Simulation summary

Formula; Symmetry; Case; Method; Remark; Result; observed
YAlN₂; P3m1; -; GGA-PBE; -; "lowest optical phonon at the zone centre (negative if imaginary) 169.3 cm⁻¹; mean electronic relative permittivity 6.177; long-wavelength refractive index (mean over directions) 2.485; birefringence (extraordinary less ordinary index) -0.138"; -
W6RhPt; P4/mmm; -; r²SCAN; -; "lattice constant a 3.960 Å; lattice constant c 7.929 Å; density 18.71 g/cm³; mean distance to the nearest neighbour 2.795 Å; shortest distance from W to its first shell of neighbours 2.793 Å; longest distance from W to its first shell of neighbours 2.811 Å"; -
SnSi3C4; P-43m; -0.8% uniaxial strain along [111]; DFT-LDA; -; static dielectric constant 11.4; -
ordered InSe₀.₅S₀.₅; Pmn2₁; (001) plane strained biaxially by -1.6%; r²SCAN; -; volume 25.7 Å³ per atom; -
Si; -; -; modified Tersoff (force field); -; volume 20.0 Å³ per atom; volume 20.02 Å³/atom (diffraction)
ordered In₀.₈Al₀.₂P; R3m; -; PET-MAD-S 1.6 (machine-learned potential); -; formation energy -0.43 eV per atom; -
Pb₂HfZrO₆; P4/mmm; -; MACE-MPA-0 (machine-learned potential); -; volume 14.6 Å³ per atom; -
rhombohedral LaAlO₃; -; (112̄0) plane strained biaxially by +1%; PBE+D3(BJ); -; hole mass (harmonic mean over directions) 1.405 m_e; -
ordered Sn₀.₂₅Si₀.₇₅; R3m; in the unit cell of GeSi₃; PET-OMAD-S (machine-learned potential); -; lowest optical phonon at the zone centre (negative if imaginary) 21.82 cm⁻¹; -
Al₃Bi₃N₈; P6̄; under 15 GPa pressure; DFT-LDA; -; "lattice constant a 8.001 Å; lattice constant c 3.234 Å; density 7.595 g/cm³; mean distance to the nearest neighbour 1.887 Å; mean distance from the Bi site to its 4 nearest neighbours 2.087 Å"; -
ordered Mg₀.₅Zn₀.₅O; P3m1; (0001) plane strained biaxially by +1.6%; GGA-PBE; -; strain normal to the (0001) plane -1.742 %; -
MgScGaO₄; R3m; under uniaxial strain of +4.5% in the [0001] direction; GW (G0W0 from PBE); -; calculated smallest direct gap 4.581 eV; -
AgCu₃O₂; Cmce; +2% biaxial (001) strain at constant perpendicular cell length; r²SCAN; -; "hole mass (harmonic mean over directions) 0.607 m_e; mean in-plane stress, positive in tension 3.445 GPa"; -
V; Im-3m; at 5 GPa; SCAN; -; calculated band gap 0.00 eV; V (Im-3m) at ambient pressure: band gap 0 eV (a metal, no gap)
ordered Ge₀.₇₅Si₀.₂₅; P6̄m2; -; DFT-LDA; without LO-TO splitting; highest zone-center phonon frequency 467 cm⁻¹; -
Ti₄O₅; I4/m; under 12 GPa pressure; GFN1-xTB (tight binding); -; volume 9.3 Å³ per atom; -
TaNbCo4; P-3m1; +2% biaxial strain in the (0001) plane; PW91; -; "density of states within about 0.4 eV of the Fermi level 1.480 states/eV per atom; spin polarisation near the Fermi level -10.42 %; largest spin moment on one atom 1.065 μB"; -
ZrNbN₂; P4/mmm; uniaxial [110] strain of -3%, laterally clamped; PET-OMat-S (machine-learned potential); -; "energy relative to the unstrained cell 19.16 meV/atom; uniaxial stress, positive in tension -18.86 GPa"; -
V₅B₂Si T2 phase; -; uniaxial [110] strain of +3%, laterally clamped; r²SCAN; -; "density of states within about 0.4 eV of the Fermi level 0.449 states/eV per atom; uniaxial stress, positive in tension 13.04 GPa"; -
La3Ti2AlO9; P4/mmm; +1% biaxial strain in the (100) plane; PET-MAD-S 1.6 (machine-learned potential); -; volume 11.9 Å³ per atom; -
InGaAl₂Se₆; R3; under +2.25% shear between [0001] and [11̄00]; GGA-PBEsol; -; "mean distance to the nearest neighbour 2.540 Å; shortest distance from Al to its first shell of neighbours 2.516 Å; longest distance from Al to its first shell of neighbours 2.648 Å"; -
L10 PtPd; P4/mmm; -1.5% biaxial strain in the (001) plane; rVV10; -; volume 15.8 Å³ per atom; -
Fe₉Pt₂Ni; P4/mmm; -; EAM (force field); doubtful: it relaxed to a cell whose proportions differ from the given one's by over 8%; lowest optical phonon at the zone centre (negative if imaginary) 100.9 cm⁻¹; -
RbKLu₂S₄; C2/m; -; HSE; -; calculated band gap 3.35 eV; -
Pb₅C₃Ge₂; R3m; -; DFT-LDA; -; volume 22.6 Å³ per atom; -
Ta₂O₅; C2/m; under uniaxial strain of +1.6% in the [010] direction; HSE06@PBE; -; calculated smallest direct gap 5.069 eV; unstrained Ta2O5 (Amm2): band gap 4.0 eV (powder, diffuse reflectance)
ScGaAlInO₆; R3; under uniaxial strain of +1.5% in the [0001] direction; GGA-PBEsol; -; calculated band gap 3.27 eV; -
Cd₂Ga₂O₅; P3̄m1; -; rev-vdW-DF2; -; calculated band gap 0.70 eV; -
Cu2In2SSe3; C2; -; PET-MAD-S 1.6 (machine-learned potential); -; formation energy -0.58 eV per atom; -
AlNbO4; Pbcn; -2.4% biaxial strain in the (001) plane; r²SCAN; -; "energy relative to the unstrained cell 16.23 meV/atom; mean in-plane stress, positive in tension -11.08 GPa"; -
SnMgO2; P4mm; at 2 GPa; PBEsol+D3; doubtful: it relaxed to a cell whose proportions differ from the given one's by over 8%; volume 15.6 Å³ per atom; -
InGa₂AlAs₄; P4̄m2; -; GFN1-xTB (tight binding); -; volume 23.9 Å³ per atom; -